formula & space group & case & measured & method & remark & result \\
\hline
Ga3Al2Sb5 & - & (11-20) film, about 9 Å thick ({110} on the underlying cubic axes), with As for the outermost Sb & - & HSE06@PBE & - & electron affinity (EA) 3.93 eV \\
AsPTe3 & C2/m & sheet, 2 layers & - & r2SCAN & - & electron affinity (EA) 4.11 eV \\
orthorhombic Nb$_{2}$O$_{5}$ (niobia) & Pmmn, No. 59 & - & Nb2O5 (C2/c): volume = 11.91 Å³/atom (diffraction) & PET-OMat-S (machine-learned potential) & - & volume 14.7 Å³/atom \\
tetragonal BaSe (barium monoselenide) & I4/mmm, No. 139 & neutral Ba vacancy, biaxial ε$_{∥}$ = -0.75% on (001), 32 atoms/cell & - & PBEsol & doubtful & net spin magnetization integrated over the cell 0.250 Bohr magnetons; largest atomic spin magnetic moment 0.026 Bohr magnetons \\
zinc blende SiGe(110) surface & F-43m, No. 216 & H-terminated 7.9 Å slab & - & PBE & - & ionization energy 4.62 eV \\
monoclinic MoSeTe & Cm, No. 8 & freestanding sheet, 2 layers thick & - & HSE06@PBE & - & computed bandgap energy 1.48 eV \\
α-quartz silicon dioxide(0001) surface & - & t$_{film}$ = 5.5 Å & SiO2 (quartz, P3121): mean surface energy = 0.78 J/m² (powder) & r2SCAN & doubtful: it includes the strain energy of another functional's geometry & surface energy σ 2.55 J m⁻² \\
orthorhombic MoRuN$_{2}$(100) surface & Pnnm, No. 58 & t$_{film}$ = 4.9 Å & - & LDA & - & workfunction 5.22 eV \\
tetragonal SnSb (tin antimonide) & I-4m2, No. 119 & - & SnSb (Fm-3m): volume = 28.79 Å³/atom (diffraction) & PBE & - & volume 29.1 Å³/atom \\
α-zirconium(10-10) surface & P6$_{3}$/mmc, No. 194 & t$_{film}$ = 16.5 Å & Zr (α (hcp), P63/mmc): mean surface energy = 1.9 J/m² & RPBE & doubtful: it includes the strain energy of another functional's geometry & surface energy σ 1.51 J m⁻² \\
trigonal TiTaNbC$_{3}$ & P3m1, No. 156 & - & - & LDA & - & lattice parameter a 3.095 angstrom; c lattice constant 7.556 angstrom \\
α-LiSiNO(100) surface & - & t$_{film}$ = 10.4 Å & - & rev-vdW-DF2 & doubtful: it includes the strain energy of another functional's geometry & surface energy σ 1.79 J m⁻² \\
rhombohedral CoAg(11-20) surface & R-3m, No. 166 & t$_{film}$ = 5.4 Å & - & PBE & - & magnetization M 0.90 Bohr magnetons per atom \\
tetragonal Li$_{4}$NF(001) surface & I4$_{1}$/a, No. 88 & t$_{film}$ = 9.8 Å & - & PBEsol & - & ionization energy 2.48 eV \\
MgPtMnO4 & Imma & - & - & TPSS & - & magnetization M 0.43 Bohr magnetons per atom \\
monoclinic Sc$_{3}$In$_{2}$N$_{5}$(100) surface & C2/m, No. 12 & t$_{film}$ = 13.8 Å & - & PBEsol & - & surface energy σ 2.46 J m⁻² \\